* Mo3As (Pm-3n): HISS lowest optical phonon frequency at Γ (imaginary shown as negative) 111.0 cm-1
* Cu2 I4 Zn1 (P-42m): r2SCAN meta-GGA lattice constant a 6.059 Å, lattice parameter c 5.940 Å, theoretical density 5.331 g cm⁻³, mean distance to the closest neighbouring atom 2.617 Å, mean bond length at the I site for 3-fold coordination 2.621 Å
* Er1 Na1 O2 (I41/amd): SevenNet-l3i5 (machine-learned potential) arithmetic mean of the Voigt and Reuss shear moduli 61.46 GPa, E_Hill 153.9 GPa, C11 229.3 GPa, C12 80.40 GPa, C13 64.96 GPa, C33 113.6 GPa
* Li1 O1 (P-62m), uniaxial [1-100] strain of +3%, laterally clamped: optB88-vdW calculated lowest direct band-gap energy E_dir 2.509 eV; vs observed: unstrained Li1 O1 (P63/mmc): optical gap 3.0 eV (powder, 295 K, UV/Vis diffuse reflectance)
* Ac1 Ag1 O1 Se1 (P4/nmm): HLE17 calculated lowest direct band-gap energy E_dir 1.903 eV
* Br6 Ni1 Sr1 (R-3m), at the lattice parameters of RaNiBr6: HSE06 hybrid DFT (remark: doubtful) calculated band-gap energy 0.65 eV
* Au1 Cu4 Zr1 (P6/mmm): SevenNet-l3i5 (machine-learned potential) C44 22.67 GPa, VRH Poisson's ratio 0.375, polycrystalline longitudinal sound velocity 4.037 km/s, polycrystalline transverse sound velocity 1.807 km/s, θD from the mean sound velocity 246.2 K
* BaFe2C2 (I4/mmm): DFT (PBEsol) heat of formation -0.14 eV atom⁻¹